211 MAX phase vanadium aluminum carbide | PBEsol | formation energy from the elements -0.58 eV atom⁻¹ [experimental value: formation enthalpy -188.3 kJ/mol (298 K, from measured equilibrium temperature)]
ScRhZn3Cd (R3m, no. 160) | SCAN (remark: doubtful: it includes the strain energy of another functional's geometry) | formation energy from the elements -0.43 eV atom⁻¹